According to PBEsol, Al5As3Se3 (space group #25) (under 2 GPa pressure) has a direction-averaged hole mass m_h (harmonic mean) of 0.778 mₑ.
At the r²SCAN level, MnRhGa (space group #62) (remark: not the ground state) shows a DOS within ~0.4 eV of E_F of 0.453 states/eV per atom, a spin polarisation of the electronic states near the Fermi level of -4.52 % and a largest atomic spin magnetic moment of 3.672 μB.
At the LDA level, YAg2Ga2 (space group #139) shows a volume of 19 A^3/atom.
According to SevenNet-l3i5 (machine-learned potential), NaBe4Sb3 (space group R-3m) has a volume of 20 A^3/atom.
According to HSE06, RbKNaSb (space group #186) has a m_e* of 0.15 mₑ.
At the HSE06+D3 level, P (space group #166) (under 2 GPa pressure) shows a m_e* of 0.33 mₑ. Experimentally, P (black phosphorus, Cmce) at ambient pressure has an electron mass of 0.103 m_e (single crystal, cyclotron mass, field perpendicular to bc plane, 1.3-3.2 meV, cyclotron resonance).
At the PBEsol level, KCNS (space group #57) (uniaxial strain ∥ [100]: +1%) shows a lattice parameter a of 6.727 Å, a b of 6.538 Å, a c-axis length of 7.486 Å, a D_calc of 1.960 g/cm3, a mean distance to the closest neighbouring atom of 1.733 Å and a min. N–1NN distance of 1.193 Å. In the lab, KCNS (Pbcm) shows a = 6.66, b = 6.635, c = 7.58 Å (diffraction, on the paper's own axes). In the lab, unstrained KCNS (orthorhombic, Pbcm) shows a density of 1.886 g/cm³ (287 K).
At the PBEsol level, Mn2CuCoSe4 (space group #111) (remark: doubtful) shows a net magnetic moment μ of 0.7 μ_B/atom.